First-principles data

Within PET-OMat-S (machine-learned potential), Ag3In4 [I4/mmm] (remark: without LO-TO splitting) is found to have a top optical phonon of 114 cm⁻¹. trigonal ordered Hg$_{0.5}$Zn$_{0.5}$S [P3m1] (at 3 GPa) was studied in GGA-PBE (remark: without LO-TO splitting), where its top optical phonon equals 329 cm⁻¹. half-Heusler BiCoHf [F$\bar{4}$3m] was studied in r²SCAN (remark: without LO-TO splitting), where its top optical phonon equals 219 cm⁻¹. tetragonal perovskite KNbO$_3$ was studied in GGA-PBEsol (remark: without LO-TO splitting), where its top optical phonon equals 587 cm⁻¹. In the lab, KNbO3 (orthorhombic perovskite, Amm2) shows a highest zone-centre phonon of 601 cm⁻¹ (ceramic, Raman). Within GGA-PBEsol, trigonal ordered W$_{0.5}$Mo$_{0.5}$N [P3m1] (+0.75% uniaxial strain along [0001]) (remark: without LO-TO splitting) is found to have a top optical phonon of 729 cm⁻¹. Within GGA-PBEsol, cubic Cu$_3$N (-2.4% uniaxial strain along [001]) (remark: without LO-TO splitting) is found to have a top optical phonon of 779 cm⁻¹. Experiment gives Cu3N (cubic anti-ReO3, Pm-3m) a highest zone-centre phonon of 629.1 cm⁻¹ (film, FTIR reflectivity and transmissivity). tetragonal Co$_{11}$Nb$_5$ [P4mm] was studied in MACE-MPA-0 (machine-learned potential) (remark: without LO-TO splitting), where its top optical phonon equals 293 cm⁻¹. Within PET-OMat-S (machine-learned potential), cubic Cu$_4$N$_4$Os [P$\bar{4}$3m] (remark: without LO-TO splitting) is found to have a top optical phonon of 767 cm⁻¹. Within PET-OMat-S+D3(BJ) (machine-learned potential), MgCaCl2Br2 [Cm] (remark: without LO-TO splitting) is found to have a top optical phonon of 286 cm⁻¹. Within GGA-PBE, trigonal AlN$_3$ScY [P3m1] (remark: without LO-TO splitting) is found to have a top optical phonon of 647 cm⁻¹. Within MACE-MPA-0 (machine-learned potential), trigonal AgB$_2$C$_2$Li [P$\bar{3}$m1] (remark: without LO-TO splitting) is found to have a top optical phonon of 684 cm⁻¹. tetragonal AgCuRu [I4mm] was studied in PET-OMAD-S (machine-learned potential) (remark: without LO-TO splitting), where its top optical phonon equals 225 cm⁻¹. Within PET-OMAD-S (machine-learned potential), tetragonal PbTiO3 [P4mm] (+3% uniaxial strain along [100]) (remark: doubtful: the cells may differ in a second way, such as a distortion that only some of them made, so their differences needn't come from the stated change; without LO-TO splitting) is found to have a top optical phonon of 572 cm⁻¹. Experimentally, unstrained PbTiO3 (tetragonal perovskite, P4mm) has a highest zone-centre phonon of 626.8 cm⁻¹ (ceramic, 300 K, unpolarised Raman). Within MACE-MPA-0 (machine-learned potential), ZrGeSi2N4O2 [P1] (remark: without LO-TO splitting) is found to have a top optical phonon of 887 cm⁻¹. Within GGA-PBE, orthorhombic ordered In$_{0.5}$Al$_{0.5}$As$_{0.5}$Sb$_{0.5}$ [Pmm2] (-0.75% biaxial strain in the (100) plane) (remark: without LO-TO splitting) is found to have a top optical phonon of 317 cm⁻¹. tetragonal FHK$_2$ [P4/mmm] (+2% biaxial strain in the (110) plane) was studied in GGA-PBEsol (remark: without LO-TO splitting), where its top optical phonon equals 619 cm⁻¹. Within MACE-MPA-0 (machine-learned potential), Ca2CdZn2O5 [R3m] (remark: without LO-TO splitting) is found to have a top optical phonon of 530 cm⁻¹. tetragonal Al$_2$LuO$_6$Y [I$\bar{4}$2m] was studied in r²SCAN (remark: without LO-TO splitting), where its top optical phonon equals 810 cm⁻¹. calcite LuBO3 [R-3c] was studied in GGA-PBE (remark: without LO-TO splitting), where its top optical phonon equals 1205 cm⁻¹. Within MACE-MPA-0 (machine-learned potential), hexagonal AlO$_6$ScY$_2$ [P$\bar{6}$m2] (remark: without LO-TO splitting) is found to have a top optical phonon of 812 cm⁻¹. rhombohedral AsLi$_2$O$_6$Ta [R3] was studied in MACE-MPA-0 (machine-learned potential) (remark: without LO-TO splitting), where its top optical phonon equals 825 cm⁻¹. Within DFT-LDA, cubic AsGeNi [F$\bar{4}$3m] (remark: without LO-TO splitting) is found to have a top optical phonon of 189 cm⁻¹. orthorhombic ordered Ba$_{0.5}$Sr$_{0.5}$ZrO$_3$ [Pmm2] was studied in GGA-PBE (remark: without LO-TO splitting), where its top optical phonon equals 722 cm⁻¹. monoclinic Al$_2$As$_5$In$_4$Sb [Cm] was studied in PET-OMAD-S (machine-learned potential) (remark: without LO-TO splitting), where its top optical phonon equals 343 cm⁻¹.